{"formula": "AlCoPtNi", "sg": "Pmmm", "case": "+1% uniaxial strain along [001]", "xc": "DFT-PBEsol", "longest center-to-vertex distance in the Al coordination polyhedron [Å]": 2.616, "average lateral strain [%]": -0.361}
{"formula": "ZrTi₃NbN₅", "sg": "I4mm, No. 107", "xc": "DFT-r2SCAN", "DOS within ~0.2 eV of EF [states/eV per atom]": 0.372}
{"formula": "3C-SiC", "sg": "F4̄3m, No. 216", "xc": "DFT-PBEsol", "calculated direct band gap [eV]": 4.443, "lab value": "smallest direct gap = 6.0 eV (3C, 298 K)"}
{"formula": "ABW-type CsAlSiO₄", "xc": "DFT-PBEsol", "calculated band-gap energy [eV]": 4.64}
{"formula": "VBrCl", "sg": "Cm", "case": "at 1.5 GPa", "xc": "DFT (LDA)", "net magnetic moment μ [μB per atom]": 0.00}
{"formula": "WReS₃Se", "case": "freestanding sheet", "xc": "DFT-PBEsol", "DOS within ~0.2 eV of EF [states/eV per atom]": 0.476}
{"formula": "GeSb₂Te₄", "sg": "I4̄m2, No. 119", "case": "under an applied pressure of 2 GPa", "xc": "MACE-MPA-0 (machine-learned potential)", "V/N [Å³ per atom]": 30.6}
{"formula": "Pt₂ZrGeN₄", "sg": "Cm, No. 8", "xc": "DFT-PBEsol", "DOS within ~0.2 eV of EF [states/eV per atom]": 0.477}
{"formula": "EuTa2O6", "sg": "P4/mmm", "case": "-1.6% biaxial strain in the (001) plane", "xc": "PET-OMat-S (machine-learned potential)", "elastic strain energy [meV/atom]": 9.599, "mean biaxial stress (tension positive) [GPa]": -6.967}
{"formula": "K4PBr", "sg": "R-3m", "case": "on the lattice of K4PCl", "xc": "DFT-PBEsol", "nearest-neighbor distance averaged over all atoms [Å]": 3.157, "average distance from the Br site to its 8 nearest neighbors [Å]": 3.451}
{"formula": "MnGeO₃ ilmenite", "xc": "DFT-PBE", "ΔHf [eV per atom]": -1.56}
{"formula": "In₂PAs", "sg": "P4̄m2, No. 115", "case": "(001) plane strained biaxially by -1%", "xc": "DFT (LDA)", "V/N [Å³ per atom]": 25.7}
{"formula": "WMoSe4", "sg": "P-6m2", "xc": "LDA (VWN)", "calculated direct band gap [eV]": 1.336, "lab value": "WMoSe4 (alloy, P63/mmc): smallest direct gap = 1.6 eV (80 K, reflectance)"}
{"formula": "CsKF₂", "sg": "R3̄m, No. 166", "case": "under an applied pressure of 2 GPa", "xc": "DFT-PBEsol", "a-axis lattice constant [Å]": 3.888, "unit cell dimension c [Å]": 19.33, "D_calc [g/cm3]": 4.135, "nearest-neighbor distance averaged over all atoms [Å]": 2.710, "average distance from the F site to its 6 nearest neighbors [Å]": 2.767}
{"formula": "Sr2Cu3O4Br2", "sg": "I4/mmm", "xc": "DFT-PBEsol", "ΔHf [eV per atom]": -1.52}
{"formula": "In₃GaAl₂Sb₆", "sg": "P4̄m2, No. 115", "case": "(001) plane strained biaxially by -1%", "xc": "DFT-PBEsol", "elastic strain energy [meV/atom]": 1.412, "mean biaxial stress (tension positive) [GPa]": -0.710}
{"formula": "NaAuH₂O₂", "sg": "Pm, No. 6", "xc": "DFT-PBEsol", "ΔHf [eV per atom]": -0.70}
{"formula": "Ba₃SrNb₂O₉", "sg": "P6₃/mmc, No. 194", "case": "under an applied pressure of 4 GPa", "xc": "DFT-PBE", "ΔV/V0 [%]": -4.360}
{"formula": "YSnSbS₄", "case": "freestanding sheet", "xc": "DFT-r2SCAN", "remark": "doubtful", "electron affinity [eV]": 4.63}
{"formula": "Cd2MgWO6", "sg": "I4/m", "case": "on the lattice of Sr2MgWO6", "xc": "LDA+U", "remark": "doubtful", "direction-averaged hole mass mh (harmonic mean) [mₑ]": 2.478}
{"formula": "anatase (TiO₂)", "case": "(001) in-plane biaxial strain of +3%, no out-of-plane cell relaxation", "xc": "GW (G0W0 from PBE)", "calculated band-gap energy [eV]": 3.35, "lab value": "unstrained TiO2 (I41/amd): optical gap = 3.2 eV (the edge, not the first allowed direct transition, at room temperature, by optical absorption)"}
{"formula": "GeZn₂O₃", "sg": "C2, No. 5", "case": "lattice parameters set to CdZn₂O₃ values", "xc": "DFT-PBE", "nearest-neighbor distance averaged over all atoms [Å]": 1.980, "average distance from the Ge site to its 4 nearest neighbors [Å]": 2.172}
{"formula": "Ru3Rh", "sg": "R-3m", "xc": "DFT-PBE", "DOS within ~0.2 eV of EF [states/eV per atom]": 1.090, "avg. Fermi velocity vF [10⁵ m/s]": 5.481, "unscreened plasma energy averaged over polarisation directions [eV]": 8.816, "ħω_p,ab [eV]": 9.352, "Drude plasma energy ħω_p along the c axis [eV]": 7.633, "ρ × λ (directional average) [10⁻¹⁶ Ω m²]": 4.216}
{"formula": "Janus SnSSe", "sg": "P3m1", "xc": "B3PW91", "calculated direct band gap [eV]": 2.312}
{"formula": "Bi₂RuAlO₆", "sg": "Fm3̄m, No. 225", "case": "under an applied pressure of 4 GPa", "xc": "DFT (LDA)", "remark": "doubtful", "max. atomic spin moment ms [Bohr magnetons]": 0.001}
{"formula": "Pt₂PdNiSi₄", "sg": "Pm, No. 6", "case": "(100) plane strained biaxially by +1.2%", "xc": "DFT-PBE", "V/N [Å³ per atom]": 14.7}
{"formula": "BaSrTi2O6", "sg": "Amm2", "xc": "DFT-HSE06", "calculated band-gap energy [eV]": 3.49, "lab value": "BaSrTi2O6 (alloy, Pm-3m): band gap = 3.46 eV (film, optical absorption edge)"}
{"formula": "AgCuIn", "sg": "Imma, No. 74", "xc": "MACE-MPA-0 (machine-learned potential)", "V/N [Å³ per atom]": 18.1}
{"formula": "Ge5Si7", "sg": "P3m1", "case": "+2% uniaxial strain along [1-100]", "xc": "DFT-PBEsol", "a-axis lattice constant [Å]": 3.951, "unit cell dimension c [Å]": 19.28, "D_calc [g/cm3]": 3.614, "nearest-neighbor distance averaged over all atoms [Å]": 2.392, "minimum first-shell coordination distance d_min of Si [Å]": 2.368, "longest center-to-vertex distance in the Si coordination polyhedron [Å]": 2.418}
{"formula": "PtPd3Ni2Si3", "sg": "Amm2", "case": "+3% uniaxial strain along [100]", "xc": "DFT-PBEsol", "longest center-to-vertex distance in the Ni coordination polyhedron [Å]": 2.367, "average lateral strain [%]": -1.164}
{"formula": "MnNiAl", "sg": "P6₃/mmc, No. 194", "case": "uniaxially strained by +2% along [11̄00]", "xc": "DFT-PBE", "net magnetic moment μ [μB per atom]": 1.08}
{"formula": "GaAl₃N₄", "sg": "P4̄m2, No. 115", "case": "(110) plane strained biaxially by -3.6%", "xc": "DFT-r2SCAN", "(110) out-of-plane strain [%]": 3.519}